Computed values

compound  space group  system  functional  result  lab value
Mn6IrCo  P-6m2  Zn substituting for Co, 1 in 6  r2SCAN  cell length a 5.049 Å; lattice constant c 3.966 Å; mean dopant-site bond length (CN = 12) 2.556 Å; ΔV/V (per-atom volumes) 0.604 %  -
BaYCuNiO5  P4mm  -  r2SCAN  D(E) averaged from about 0.4 eV below to about 0.4 eV above EF 0.367 states/eV per atom  -
Ir5Ru (110) surface  #123  film thickness 7.6 Å  PBEsol  D(E) averaged from about 0.2 eV below to about 0.2 eV above EF 1.303 states/eV per atom  -
zircon lutetium orthovanadate  -  lutetium-site sodium, substitution level 1/6  vdW-DF  total spin magnetic moment of the cell 1.999 μB; largest atomic spin magnetic moment 0.165 μB  -
iron(II,III) sulfide  #12  -  HSE06  magnetization M 0.64 μB/atom  Fe3S4 (Fd-3m): net moment 0.534 μB/atom (at 5 K, from the saturation magnetisation, on a powder of microcrystals)
L12 Pt3Ti  #221  platinum-site bismuth, substitution level 1/24  WC  D(E) averaged from about 0.4 eV below to about 0.4 eV above EF 0.901 states/eV per atom  -
CoFe2Ni4Pt7  #99  -  EAM (force field)  single-crystal elastic constant C44 88.87 GPa; Poisson's ratio (Voigt–Reuss–Hill average) 0.377  -
BiLaTeY  #160  tellurium-site phosphorus, substitution level 1/7  HSE06  D(E) averaged from about 0.4 eV below to about 0.4 eV above EF 0.342 states/eV per atom  -